Simulation summary

| Formula | Symmetry | Case | Method | Remark | Result | experiment |
|---|---|---|---|---|---|---|
| fluorite-type nickel disilicide | - | - | DFT (PBE) | - | second-order elastic constant C44 69.62 GPa | - |
| Li2Fe2CS | No. 99 | - | MACE-MPA-0 (machine-learned potential) | - | second-order elastic constant C44 20.47 GPa; νH 0.240; polycrystalline longitudinal sound velocity 5.439 km s⁻¹; transverse elastic wave velocity in the polycrystal 3.182 km s⁻¹; ΘD (elastic) 452.3 K | - |
| Li2TaNbO6 | R-3 | - | MACE-MPA-0+D3(BJ) (machine-learned potential) | - | second-order elastic constant C44 106.7 GPa; νH 0.231; polycrystalline longitudinal sound velocity 6.827 km s⁻¹; transverse elastic wave velocity in the polycrystal 4.040 km s⁻¹; ΘD (elastic) 603.2 K | - |
| HfTa2O6 | No. 164 | - | MACE-MPA-0 (machine-learned potential) | doubtful: it relaxed to a cell whose proportions differ from the given one's by over 8% | second-order elastic constant C44 133.4 GPa; νH 0.382; polycrystalline longitudinal sound velocity 5.954 km s⁻¹; transverse elastic wave velocity in the polycrystal 2.602 km s⁻¹; ΘD (elastic) 398.5 K | - |
| rutile germanium dioxide | No. 136 | - | PET-OMAD-S+D3(BJ) (machine-learned potential) | - | second-order elastic constant C44 150.7 GPa; νH 0.271; polycrystalline longitudinal sound velocity 8.067 km s⁻¹; transverse elastic wave velocity in the polycrystal 4.522 km s⁻¹; ΘD (elastic) 712.6 K | C44 161.5 GPa (rutile structure, 298 K), Poisson's ratio 0.26 (tetragonal), longitudinal speed of sound 8.56 km/s (rutile, 293 K, Hill average of single-crystal elastic constants, ultrasonic pulse), transverse speed of sound 4.9 km/s (rutile, 298 K), Debye temperature 773.3 K (rutile, 293 K, from elastic constants, Hill average of single-crystal elastic constants, ultrasonic pulse) |
| B2 ScCd | No. 221 | - | optB88-vdW | - | second-order elastic constant C44 57.15 GPa; νH 0.299; polycrystalline longitudinal sound velocity 4.408 km s⁻¹; transverse elastic wave velocity in the polycrystal 2.360 km s⁻¹; ΘD (elastic) 281.0 K | - |
| InGa2AlO6 | R3 | - | SevenNet-0 (machine-learned potential) | - | second-order elastic constant C44 65.37 GPa; νH 0.319; polycrystalline longitudinal sound velocity 6.889 km s⁻¹; transverse elastic wave velocity in the polycrystal 3.550 km s⁻¹; ΘD (elastic) 542.2 K | - |
| Cu2YGaS4 | No. 82 | - | SevenNet-l3i5 (machine-learned potential) | - | second-order elastic constant C44 15.70 GPa | - |
| WVO4 | No. 119 | - | PET-OMat-S (machine-learned potential) | - | second-order elastic constant C44 39.55 GPa; νH 0.356; polycrystalline longitudinal sound velocity 6.028 km s⁻¹; transverse elastic wave velocity in the polycrystal 2.848 km s⁻¹; ΘD (elastic) 408.5 K | - |
| Ge3Hf3N8 | No. 166 | - | DFT (PBEsol) | - | second-order elastic constant C44 98.15 GPa; νH 0.270; polycrystalline longitudinal sound velocity 6.496 km s⁻¹; transverse elastic wave velocity in the polycrystal 3.644 km s⁻¹; ΘD (elastic) 533.4 K | - |
| Al2Pt | No. 225 | cell parameters taken from Al2Cu | r2SCAN meta-GGA | - | second-order elastic constant C44 50.29 GPa; νH 0.396; polycrystalline longitudinal sound velocity 5.511 km s⁻¹; transverse elastic wave velocity in the polycrystal 2.290 km s⁻¹; ΘD (elastic) 308.0 K | - |
| TlIn2P3 | No. 156 | - | PBE+D3(BJ) | doubtful | second-order elastic constant C44 23.47 GPa; νH 0.305; polycrystalline longitudinal sound velocity 4.165 km s⁻¹; transverse elastic wave velocity in the polycrystal 2.205 km s⁻¹; ΘD (elastic) 246.2 K | - |
| ErCoMnSi2 | I-4m2 | - | SevenNet-0 (machine-learned potential) | not the ground state | second-order elastic constant C44 58.87 GPa | - |
| MgCdSSe | No. 160 | - | PET-OMAD-S (machine-learned potential) | - | second-order elastic constant C44 36.61 GPa | - |
| delafossite copper aluminum oxide | No. 166 | - | SevenNet-0 (machine-learned potential) | - | second-order elastic constant C44 32.92 GPa; νH 0.312; polycrystalline longitudinal sound velocity 7.194 km s⁻¹; transverse elastic wave velocity in the polycrystal 3.759 km s⁻¹; ΘD (elastic) 576.8 K | - |
| NbVZn6 | No. 123 | - | SevenNet-0 (machine-learned potential) | - | second-order elastic constant C44 38.32 GPa | - |
| W6CoPt | No. 123 | - | MACE-MPA-0 (machine-learned potential) | - | second-order elastic constant C44 90.14 GPa; νH 0.388; polycrystalline longitudinal sound velocity 4.319 km s⁻¹; transverse elastic wave velocity in the polycrystal 1.849 km s⁻¹; ΘD (elastic) 251.5 K | - |
| NbV | No. 221 | - | DFT (PBEsol) | - | second-order elastic constant C44 9.61 GPa; νH 0.442; polycrystalline longitudinal sound velocity 5.249 km s⁻¹; transverse elastic wave velocity in the polycrystal 1.691 km s⁻¹; ΘD (elastic) 230.8 K | Nb0.5V0.5 (alloy, Im-3m): Debye temperature 305 K (calorimetric); NbV (alloy, Im-3m): Poisson's ratio 0.381 (Hill average of constants from in-situ neutron diffraction) |
| In8Te3Se3S2 | No. 156 | - | PET-OMat-S+D3(BJ) (machine-learned potential) | - | second-order elastic constant C44 8.71 GPa | - |
| SnSi3 | P3m1 | on the lattice of GeSi3 | PET-MAD-S 1.6 (machine-learned potential) | - | second-order elastic constant C44 27.80 GPa; νH 0.357; polycrystalline longitudinal sound velocity 6.486 km s⁻¹; transverse elastic wave velocity in the polycrystal 3.056 km s⁻¹; ΘD (elastic) 372.5 K | - |
| InGaAlSb3 | No. 156 | - | DFT (PBEsol) | doubtful | second-order elastic constant C44 20.93 GPa; νH 0.343; Vickers hardness predicted by an empirical model 2.298 GPa; polycrystalline longitudinal sound velocity 3.551 km s⁻¹; transverse elastic wave velocity in the polycrystal 1.736 km s⁻¹; ΘD (elastic) 183.6 K | - |
| BaZnAsF | No. 129 | - | PET-MAD-S 1.6+D3(BJ) (machine-learned potential) | - | second-order elastic constant C44 37.11 GPa; νH 0.255; polycrystalline longitudinal sound velocity 4.034 km s⁻¹; transverse elastic wave velocity in the polycrystal 2.313 km s⁻¹; ΘD (elastic) 277.0 K | Debye temperature 292 K (polycrystal, calorimetric, T^3 term of the low-temperature specific heat) |
| KLiPbN2 | No. 115 | - | DFT (PBE) | - | second-order elastic constant C44 7.15 GPa | - |
| L12 ScPd3 | No. 221 | - | DFT (PBEsol) | - | second-order elastic constant C44 98.30 GPa; νH 0.318; polycrystalline longitudinal sound velocity 5.209 km s⁻¹; transverse elastic wave velocity in the polycrystal 2.690 km s⁻¹; ΘD (elastic) 361.2 K | - |
| MnFe3Pd2Pt2 | No. 99 | - | PET-OMat-S (machine-learned potential) | - | second-order elastic constant C44 92.88 GPa; νH 0.302; polycrystalline longitudinal sound velocity 4.548 km s⁻¹; transverse elastic wave velocity in the polycrystal 2.423 km s⁻¹; ΘD (elastic) 333.1 K | - |
| InGaSb2 | No. 156 | - | PET-OMat-S (machine-learned potential) | - | second-order elastic constant C44 17.63 GPa; νH 0.273; Vickers hardness predicted by an empirical model 3.146 GPa; polycrystalline longitudinal sound velocity 3.538 km s⁻¹; transverse elastic wave velocity in the polycrystal 1.978 km s⁻¹; ΘD (elastic) 203.6 K | - |
| MgCuO2 | No. 156 | - | CHGNet 0.3.0 (machine-learned potential) | - | second-order elastic constant C44 20.40 GPa; νH 0.415; polycrystalline longitudinal sound velocity 5.455 km s⁻¹; transverse elastic wave velocity in the polycrystal 2.081 km s⁻¹; ΘD (elastic) 308.1 K | - |
| InAlNSb | P3m1 | - | PET-OMat-S (machine-learned potential) | - | second-order elastic constant C44 17.28 GPa; νH 0.367; polycrystalline longitudinal sound velocity 4.156 km s⁻¹; transverse elastic wave velocity in the polycrystal 1.903 km s⁻¹; ΘD (elastic) 227.2 K | - |
| Sn6S5Se | No. 164 | - | PET-OMAD-S (machine-learned potential) | - | second-order elastic constant C44 47.05 GPa | - |
| InAlBi2 | No. 160 | cell parameters taken from InAlSb2 | DFT (PBEsol) | - | second-order elastic constant C44 15.72 GPa; νH 0.365; polycrystalline longitudinal sound velocity 3.325 km s⁻¹; transverse elastic wave velocity in the polycrystal 1.534 km s⁻¹; ΘD (elastic) 162.3 K | - |
| PdCo3Si4 | No. 146 | - | GFN1-xTB (tight binding) | - | second-order elastic constant C44 59.47 GPa; νH 0.349; polycrystalline longitudinal sound velocity 5.944 km s⁻¹; transverse elastic wave velocity in the polycrystal 2.864 km s⁻¹; ΘD (elastic) 415.4 K | - |
| Mo (molybdenum) | - | - | r2SCAN meta-GGA | - | second-order elastic constant C44 105.0 GPa; νH 0.300; polycrystalline longitudinal sound velocity 6.574 km s⁻¹; transverse elastic wave velocity in the polycrystal 3.513 km s⁻¹; ΘD (elastic) 467.1 K | C44 108 GPa (single crystal), Poisson's ratio 0.32, longitudinal speed of sound 6.47 km/s (bcc, polycrystal), transverse speed of sound 3.48 km/s, Debye temperature 450 K (compiled low-temperature limit) |